First-principles data

- Fe2Co3Pd (P4mm, no. 99), on the lattice of Fe2Co3Ni: GAM calculated energy band gap 0.0 eV
- VTiWSi6 (P2, no. 3): optB88-vdW calculated energy band gap 0.0 eV
- HfSi2GeO8 (Cmmm): DD-RSH-CAM calculated energy band gap 6.6 eV
- Zr2RuZn2 (I4/mmm, no. 139): BEEF-vdW calculated energy band gap 0.0 eV
- Pb4SnTe5 (R-3m, no. 166), -1% biaxial strain in the (0001) plane: HSEsol calculated energy band gap 0.8 eV; vs measured: Pb0.8Sn0.2Te (alloy, Fm-3m): band gap = 0.21 eV (300 K, p-type, electrolyte contact, near-surface region, capacitance-voltage extrapolation)
- YLaNi4Ga2 (P-6m2, no. 187): HISS+SOC calculated energy band gap 0.0 eV
- ScNbV2P2 (I4mm, no. 107): r2SCAN meta-GGA calculated energy band gap 0.0 eV
- MnP-type nickel monogermanide, +1% uniaxial strain along [001]: r2SCAN meta-GGA calculated energy band gap 0.0 eV
- Cu2ZnSiS4 (Pmn21), at 5 GPa: DSH calculated energy band gap 3.4 eV; vs measured: Cu2ZnSiS4 (orthorhombic wurtz-stannite, Pmn21) at ambient pressure: optical gap = 3.25 eV (optical band edge)
- calcium dicarbide-III: DFT (PBEsol) calculated energy band gap 2.1 eV
- fluorite-type AuIn2, +1.6% uniaxial strain along [111]: PBEsol+SOC calculated energy band gap 0.0 eV; vs measured: unstrained AuIn2 (Fm-3m): band gap = 0 eV (a metal, no gap)
- niobium diarsenide (C2/m, no. 12): HISS+SOC (remark: doubtful: so small a gap may close between the k-points) calculated energy band gap 0.0 eV; vs measured: band gap = 0 eV (a metal, no gap)
- Sc3In3Al2N8 (P2/m): HSE06 hybrid DFT calculated energy band gap 3.1 eV
- SrSb2SnO6 (R3): rMGGAC calculated energy band gap 3.6 eV
- AgAsO3 (C2/m, no. 12): HSE06 hybrid DFT calculated energy band gap 2.0 eV
- Al2NP (Pmc21): DFT-LDA calculated energy band gap 0.5 eV